First-principles data

Crystal; Space group; Method; E_f [eV atom⁻¹]; observed
GeWO4; P-421m; r2SCANh; -1.89; -
TlHoSe2; R-3m; r2SCAN+rVV10; -1.60; -
Ag2PdPtS4; C2/m; HSE06; -0.32; -
AgO; C2/m; r2SCAN; -0.13; AgO (P21/c): formation enthalpy -12 kJ/mol (at 298 K)